When TaPt2Al5 in I4/mmm is calculated with DFT-HSE06 (remark: without LO-TO splitting), the top zone-centre optical mode is 360 cm-1.
We ran PET-MAD-S 1.6 (machine-learned potential) on beryllium silver fluoride (BeAg2F4) in I-42m (remark: without LO-TO splitting) and found that its top zone-centre optical mode is 777 cm-1.
When V3NiN in Pm-3m is calculated with BEEF-vdW (remark: without LO-TO splitting), the top zone-centre optical mode is 761 cm-1.
We ran DFT-PBEsol on Li2SnF6 in P321 (remark: without LO-TO splitting) and found that its top zone-centre optical mode is 572 cm-1.
We ran MACE-MPA-0 (machine-learned potential) on Co4PtMn3 intermetallic in R3m (remark: without LO-TO splitting) and found that its top zone-centre optical mode is 227 cm-1.
When RuCo3Ni3 intermetallic in R3m is calculated with PET-OMat-S (machine-learned potential) (remark: without LO-TO splitting), the top zone-centre optical mode is 284 cm-1.
When Zr3Fe2Ni in I4/mmm is calculated with SevenNet-l3i5 (machine-learned potential) (remark: without LO-TO splitting), the top zone-centre optical mode is 224 cm-1.
We ran HSE06+D3 on C8O4Te2 in Pnnm (biaxially strained by +3% in the (001) plane, cell otherwise fixed) (remark: without LO-TO splitting) and found that its top zone-centre optical mode is 1899 cm-1.
When YAG (Y3Al5O12) in Ia-3d is calculated with DFT-PBEsol (remark: without LO-TO splitting), the top zone-centre optical mode is 847 cm-1. Measurements on it find a highest zone-centre phonon of 857 cm⁻¹ (garnet, powder, 300 K, Raman spectroscopy).
When In4Sn4SbAs3 in P-43m is calculated with PET-OMAD-S (machine-learned potential) (remark: without LO-TO splitting), the top zone-centre optical mode is 129 cm-1.
We ran MACE-MPA-0 (machine-learned potential) on Co7Cu intermetallic in Fm-3m (remark: without LO-TO splitting) and found that its top zone-centre optical mode is 263 cm-1.
We ran DFT-PBEsol on magnesium tin fluoride (MgSnF6) in P312 (remark: without LO-TO splitting) and found that its top zone-centre optical mode is 585 cm-1.